Calculations on the (11-20) surface plane of rhombohedral Ca₂N (dicalcium nitride) [R-3m] (8.9 Å thick film) with DFT (LDA) yield a work function Φ of 2.49 eV. Experiment gives Ca2N (R-3m) a work function of 3.5 eV (photoemission).
With MS2, we obtain for monoclinic Ru₂CoNiSi₈ [C2/m] (remark: doubtful: it includes the strain energy of another functional's geometry) an enthalpy of formation of -0.18 eV/atom.
With DFT-PBEsol, we obtain for the FeB-type YNi(001) surface (13.5 Å thick film) a surface energy σ of 1.45 J/m^2.
With DFT (LDA), we obtain for the (111) surface plane of diamond (carbon) (H-terminated 10.3 Å slab) an electron affinity χ of 1.02 eV.
Calculations on a (110) film of NbRh (about 8 Å thick) with DFT-PBEsol yield a calculated bandgap of 0.00 eV.
Calculations on Al substituting for Si (next to 4 C) in orthorhombic SiC (silicon carbide) [Pmma] (1-in-16 replacement) with WC (remark: doubtful: it includes the strain energy of another functional's geometry) yield a substitutional energy of -0.07 eV.
With DFT (LDA), we obtain for rhombohedral CuCrSe₂ (copper chromium diselenide) [R3m] (remark: doubtful) a spin polarization P close to the Fermi level of 25.83 %.
With DFT (LDA), we obtain for Fe2P2S3Se3 [Cm] a calculated bandgap of 0.00 eV.
Calculations on Ge substituting for P in rock-salt tin monophosphide (1-in-16 replacement) with MS2 yield an average DOS within approximately ±0.4 eV of the Fermi level of 0.318 states/eV per atom.
With WC, we obtain for L12 Fe₃Ga an average DOS within approximately ±0.2 eV of the Fermi level of 0.533 states/eV per atom, a Fermi-surface average of v_F of 2.609 10⁵ m/s, a spin polarization P close to the Fermi level of -7.22 % and a largest local spin magnetic moment μ_spin of 2.326 μ_B. In the lab, Fe3Ga (Fm-3m) shows an ordered moment of 1.7 μB (for Fe).
With PET-OMat-S (machine-learned potential), we obtain for cubic Cu₃PtAl₁₂ [Im-3m] an enthalpy of formation of -0.14 eV/atom.
With DFT-PBEsol, we obtain for D022-TiGa₃ [I4/mmm] an average DOS within approximately ±0.2 eV of the Fermi level of 0.357 states/eV per atom and a Fermi-surface average of v_F of 5.559 10⁵ m/s.
With SevenNet-0 (machine-learned potential), we obtain for Ag substituting for Ni in tetragonal LuNi₂B₂C (lutetium nickel borocarbide) [I4/mmm] (1-in-10 replacement) a substitutional energy of 1.70 eV.
Calculations on the tetragonal YMnAl(100) surface [P4/nmm] (8.4 Å thick film) with DFT-r2SCAN yield a work function Φ of 3.65 eV.
Calculations on B1 gallium nitride with DFT-PBEsol yield a lattice constant a of 4.223 angstrom, a density of 7.387 g/cm^3, an average nearest-neighbour interatomic distance of 2.111 angstrom and an average distance from Ga to its 6 nearest neighbors of 2.111 angstrom. Experiment gives GaN (wurtzite, P63mc) a density of 6.15 g/cm³.
Calculations on a sheet of InSbSTe2 [R3m] (2 layers) with PBEsol+D3(BJ) (remark: doubtful) yield an electron affinity χ of 5.26 eV.
With DFT-PBEsol, we obtain for novgorodovaite (CaCH₂O₃Cl) an average distance from Ca to its 6 nearest neighbors of 2.453 angstrom.
With DFT (LDA), we obtain for orthorhombic CoNiGe₂ [Pmc2₁] (remark: doubtful: it includes the strain energy of another functional's geometry) an enthalpy of formation of -0.25 eV/atom.
Calculations on orthorhombic MoSeTe [Pmma] with GLLB-SC yield a calculated smallest direct gap of 1.137 eV.
With r2SCAN+D3(BJ)-ATM, we obtain for the rhombohedral Ti₂CN(11-20) surface [R-3m] (6.0 Å thick film) (remark: doubtful) an average DOS within approximately ±0.2 eV of the Fermi level of 0.517 states/eV per atom.
With DFT-r2SCAN, we obtain for Ta substituting for Nb in a sheet of NbSSe (+1% in-plane biaxial strain, 25% Ta doping) (remark: doubtful) an average DOS within approximately ±0.4 eV of the Fermi level of 0.604 states/eV per atom.
Calculations on trigonal HgCd₂S₂Se [P3m1] with PBE+D3(BJ) (remark: doubtful: it includes the strain energy of another functional's geometry) yield an enthalpy of formation of -0.51 eV/atom.
With DFT-r2SCAN, we obtain for a neutral Cu vacancy defect in cubic MgCu₂ [Fd-3m] (24-atom supercell, Mg-rich conditions) an E_f of 1.01 eV.
With DFT-PBE, we obtain for Fe substituting for Pd in tetragonal Pd₂PtNi₅ [P4/mmm] (25% Fe doping) an average DOS within approximately ±0.4 eV of the Fermi level of 1.294 states/eV per atom, a spin polarization P close to the Fermi level of -53.00 %, a total spin moment per cell of 11.02 μ_B and a largest local spin magnetic moment μ_spin of 2.915 μ_B.